Calculations on N3 Na1 Si2 (No. 36) (-1.6% uniaxial deformation along [010]) with PET-OMAD-S (machine-learned potential) yield a strain energy per atom of 2.307 meV atom⁻¹ and an axial stress under uniaxial loading (tensile positive) of -4.358 GPa.
Calculations on aluminum nitride (AlN) (No. 216) with HSE06 yield a computed smallest direct gap of 5.343 eV. In experiments on AlN (F-43m), the smallest direct gap is 5.93 eV (film, spectroscopic ellipsometry).
With MACE-MPA-0 (machine-learned potential), we obtain for Cu1 Ru4 Ta2 Ti3 (No. 99) an arithmetic mean of the Voigt and Reuss shear moduli of 67.77 GPa, a Young's modulus E in the Hill approximation of 181.9 GPa, an elastic stiffness coefficient c11 of 311.9 GPa, an elastic stiffness coefficient c12 of 146.7 GPa, an elastic stiffness coefficient c13 of 151.4 GPa and an elastic stiffness coefficient c33 of 224.3 GPa.
Calculations on Si5 Sn3 (No. 6) with PET-OMat-S (machine-learned potential) yield an arithmetic mean of the Voigt and Reuss shear moduli of 31.12 GPa and a Young's modulus E in the Hill approximation of 79.18 GPa.
With WC, we obtain for niobium dioxide (NbO2) (No. 141) ((001) in-plane biaxial strain of -3%) an electronic density of states near the Fermi level (within about 0.2 eV) of 0.203 states/eV per atom.
With AM05, we obtain for Co2 Ru1 Si8 Ti1 (No. 25) an electronic density of states near the Fermi level (within about 0.4 eV) of 0.310 states/eV per atom.
Calculations on Hg1 Y1 (No. 221) with PBE yield an electronic density of states near the Fermi level (within about 0.2 eV) of 1.058 states/eV per atom, a ⟨vF⟩ of 3.550 10⁵ m/s, an arithmetic mean of the Voigt and Reuss shear moduli of 27.35 GPa, a Young's modulus E in the Hill approximation of 72.03 GPa, an elastic stiffness coefficient c11 of 89.95 GPa and an elastic stiffness coefficient c12 of 53.30 GPa.
With PBEsol+U, we obtain for titanium dioxide (TiO2) (No. 227) (remark: doubtful: it includes the strain energy of another functional's geometry) a total-energy difference E − E_P3121 of -8.86 meV atom⁻¹.
Calculations on Fe1 O6 Ru1 Ti2 (No. 146) (pressurized to 4.5 GPa) with PW91 yield a computed energy band gap of 0.6 eV.
With TPSS, we obtain for Hf1 N2 V1 (No. 166) (in the TiVN2 lattice) a computed energy band gap of 0.0 eV.
With PBEsol, we obtain for Cd3ZnTe4 (Cmmm) an E_f of -0.2 eV atom⁻¹.
Calculations on Ba1 Ca1 O6 Ti2 (No. 123) ((110) in-plane biaxial strain of +3%) with r2SCAN (remark: doubtful) yield a reciprocal of the direction-averaged inverse hole effective mass of 1.227 m_e.